NbTiPd₂Cu₂Al₂ in P4̄m2 / PET-MAD-S 1.6 (machine-learned potential) / G_VRH 43.53 GPa / E_VRH 119.6 GPa / elastic stiffness constant C11 236.8 GPa / elastic stiffness constant C12 88.67 GPa / elastic stiffness constant C13 145.9 GPa / elastic stiffness constant C33 181.7 GPa
Rb₂HgSe in Fm3̄m / SevenNet-0 (machine-learned potential) (remark: without LO-TO splitting) / ω_max(Γ) 76 cm-1
MnP-type nickel monosilicide in Pnma, +1% equibiaxial strain in (100) / PBEsol (remark: without LO-TO splitting) / ω_max(Γ) 405 cm-1 [observed: NiSi (Pnma): highest zone-centre phonon = 398 cm⁻¹ (film, Raman scattering at room temperature)]
BaPdGa in P6̄m2 / HSE06 / lowest q = 0 optical phonon frequency ν_opt (minus sign if imaginary) 71.93 cm-1
α-cristobalite SiO2 in P41212 / PBEsol / calculated E_gap 5.55 eV [observed: SiO2 (α-quartz, P3121): band gap = 8.9 eV]
Zr₄TiGa in P4/mmm / MACE-MPA-0 (machine-learned potential) (remark: doubtful: it relaxed to a cell whose proportions differ from the given one's by over 8%) / compression modulus 104 GPa
Sn2SeS3 in R-3m, +1.2% biaxial strain in the (0001) plane / r2SCAN (remark: doubtful) / orientationally averaged electronic relative permittivity ε_r,∞ 6.815 / direction-averaged n(0) 2.611
NaCaLaBr6 in P3 / r2SCAN / total (electronic + ionic) dielectric constant 11.5
Ag₂Ga₃ in P3̄m1 / PBEsol / lowest q = 0 optical phonon frequency ν_opt (minus sign if imaginary) 50.75 cm-1
PdNi₂Ga in P4/mmm, -0.8% equibiaxial strain in (110) / AM05 / calculated E_gap 0.00 eV
Mg3AsCl3 in Pm-3m / N12 / volume 20.4 Å³/atom
AgGa₃As₂Se₂ in P4̄m2 / optB88-vdW / lowest q = 0 optical phonon frequency ν_opt (minus sign if imaginary) -63.30 cm-1
AlGaSnI₆ in R3 / vdW-DF-cx / calculated E_gap 2.12 eV
Cu3Si in I4/mmm / r2SCAN / calculated E_gap 0.00 eV
RbIn₂TlSe₄ in P6̄m2, +1% equibiaxial strain in (101̄0) / r2SCAN (remark: without LO-TO splitting) / ω_max(Γ) 206 cm-1
CdRhPdZn in F4̄3m / PBEsol / volume 14.9 Å³/atom
cobalt monosilicide in Pnma, [010] axis strained uniaxially by +0.5% / LDA / calculated E_gap 0.00 eV
Zr₃NbN₄ in Pm3̄m / vdW-DF-cx / density of electronic states g(E) within roughly 0.2 eV on either side of the Fermi level 0.399 states/eV per atom
Ta₃MoN₂ in P3m1 / PET-OMat-S (machine-learned potential) / enthalpy of formation -0.67 eV/atom
GaAl₂P₃ in P3m1 / PET-OMat-S (machine-learned potential) / volume 20.9 Å³/atom
ZrTe₂S₆ in C2/m / HSE06+D3(BJ) / enthalpy of formation -0.60 eV/atom
Li7TaO6 in R3 / PBEsol / enthalpy of formation -2.24 eV/atom
La2Co4ZnGe3 in P-4m2 / HSE06 / calculated E_gap 0.00 eV
MgB₂GeO₆ in R3̄ / GW (G₀W₀@r2SCAN) / calculated min. direct gap 7.785 eV
ScLiO2 in R-3m / OFR2 / harmonic average of the effective mass of holes over crystal directions 1.150 m0
LaPd₄Zn₂ in I4/mmm / PBEsol / volume 16.7 Å³/atom
CsLiCdTeSe in C2221 / HSE06 / calculated E_gap 2.51 eV
Y₂Rh₃Cu in R3̄m / PBEsol / compression modulus 155 GPa
Rb₄H₃Cl in Pm3̄m / PET-OMAD-S (machine-learned potential) / enthalpy of formation -0.61 eV/atom
MgTlAsCl₆ in P312 / PET-OMat-S (machine-learned potential) / elastic stiffness constant C44 6.08 GPa / polycrystalline Poisson's ratio ν (Hill average) 0.319 / longitudinal sound velocity v_l (polycrystalline) 2.945 km s⁻¹ / aggregate shear-wave velocity V_S 1.518 km s⁻¹ / Θ_D (elastic) 162.8 K
Pb2Sn2S3Se in R-3m, -4.5% uniaxial strain along [0001] / r2SCAN (remark: without LO-TO splitting) / ω_max(Γ) 233 cm-1
bismuthinite (bismuth sulfide) in Pnma, [001] axis strained uniaxially by -1.6% / r2SCAN+D3(BJ) / lattice parameter a 11.41 Å / unit cell dimension b 3.997 Å / cell length c 10.90 Å / crystal density 6.870 g cm⁻³ / average nearest-neighbor distance ⟨d_NN⟩ 2.660 Å / smallest first-neighbour distance of bismuth 2.614 Å [observed: Bi2S3 (Pnma): a = 11.354, b = 3.991, c = 11.188 Å (diffraction, on the paper's own axes); unstrained Bi2S3 (orthorhombic, Pnma): density = 6.78 g/cm³ (298 K)]